DFT results

At the hybrid DFT (HSE06) level, the potassium lutetium oxide KLuO2 [R-3m] shows a calculated direct band gap of 5.377 eV. According to DD-r²SCANH, intermetallic LiTiRhPb [F-43m] has a calculated direct band gap of 1.755 eV. According to GFN1-xTB (tight binding), B2NP [I-42d] has a calculated direct band gap of 2.902 eV. According to DFT-PBEsol, chalcopyrite silver aluminium diselenide [I-42d] (under uniaxial strain of +2% in the [100] direction, other dimensions fixed) has a calculated direct band gap of 1.014 eV. In the lab, unstrained AgAlSe2 (I-42d) shows a band gap of 2.55 eV. At the r²SCAN+D3(BJ) level, CaCl2 [P42/mnm] shows a calculated direct band gap of 5.918 eV. As measured, CaCl2 (Pnnm) has a band gap of 10.5 eV (single crystal, XPS and quantum yield). At the WC level, CdSiN2 [I-42d] (biaxial ε_∥ = -0.75%, (001) plane) shows a calculated direct band gap of 2.267 eV. At the HSE06@PBE level, B3N2P [I-4m2] (+1.5% [100] uniaxial strain) shows a calculated direct band gap of 2.435 eV. According to B3PW91, the zinc gallium aluminum oxide Zn2GaAl3O8 [R-3m] (biaxial ε_∥ = +2.4%, (0001) plane) has a calculated direct band gap of 5.397 eV. According to SCAN, the lithium silver selenide LiAgSe [Cmme] has a calculated direct band gap of 2.601 eV. According to vdW-DF2, strontium monoxide (SrO) [P63/mmc] has a calculated direct band gap of 2.335 eV. As measured, SrO (phase not stated) has a smallest direct gap of 5.79 eV (2 K, at X). According to hybrid DFT (HSE06), InAl4PAs4 [R3m] (biaxial ε_∥ = +3%, (0001) plane) has a calculated direct band gap of 1.720 eV. At the DSH level, PSe2 [C2] shows a calculated direct band gap of 2.288 eV. According to MS0, wurtzite SiGe [P63mc] (at a pressure of 4 GPa) has a calculated direct band gap of 1.352 eV. At the DFT (r2SCAN) level, aluminum orthoniobate (AlNbO4) [F-43m] shows a calculated direct band gap of 5.674 eV. According to HSE06+D3(BJ), In2GaTeSe2 [P3m1] (+0.8% [11-20] uniaxial strain) has a calculated direct band gap of 0.760 eV. According to DFT (r2SCAN), La3Si2N3O4 [I-4m2] has a calculated direct band gap of 2.174 eV. According to DSH, the barium calcium telluride BaCa3Te4 [Cmmm] has a calculated direct band gap of 2.733 eV. According to DD-RSH-CAM, aluminium tetraoxycarbide (Al4CO4) [Cmc21] (-1% [010] uniaxial strain) has a calculated direct band gap of 6.816 eV. At the DD-RSH-CAM level, ScGe2NbO8 [I-4m2] shows a calculated direct band gap of 6.323 eV. According to DFT-PBEsol, CdSiAsP [I212121] has a calculated direct band gap of 1.117 eV. At the hybrid DFT (HSE06) level, BaMgSnSe4 [P4/nbm] shows a calculated direct band gap of 2.686 eV. According to HLE16, In2Al2N3As [C2] has a calculated direct band gap of 0.646 eV. According to hybrid DFT (HSE06), Mg2Zn2S3Se [P3m1] (+1% uniaxial strain along [11-20]) has a calculated direct band gap of 2.912 eV, a ΔE vs. the undeformed cell of 0.469 meV per atom and a uniaxial stress σ (positive in tension) of 0.676 GPa. At the GW (G₀W₀@r²SCAN) level, K2RuO2Cl4 [I4/mmm] shows a calculated direct band gap of 4.165 eV. At the RS-DDH level, the lead tin bromide Pb2SnBr6 [R-3m] shows a calculated direct band gap of 3.539 eV. At the DFT (r2SCAN) level, Hg2Be2SSe3 [P3m1] shows a calculated direct band gap of 0.415 eV. At the DFT-PBEsol level, the scandium tantalum oxide Sc3TaO7 [C2221] shows a calculated direct band gap of 3.551 eV. According to hybrid DFT (HSE06), SrTa2O6 [P-31m] (on the lattice of BaTa2O6) has a calculated direct band gap of 5.500 eV. In experiments on unstrained SrTa2O6 (orthorhombic, Pnma), the band gap is 4.4 eV. At the TM level, calcium metagermanate (CaGeO3) [R-3] shows a calculated direct band gap of 4.303 eV. At the hybrid DFT (HSE06) level, NaLiZnPbSe4 [Pc] shows a calculated direct band gap of 1.653 eV and a hole effective mass (harmonic mean over directions) of 0.526 m0. At the hybrid DFT (HSE06) level, the potassium sodium tin oxide K2Na2SnO4 [C2/m] (lattice fixed to that of K2Na2PbO4) shows a calculated direct band gap of 2.720 eV. According to TASK, CsNaCd2As2 [P-3m1] has a calculated direct band gap of 0.833 eV.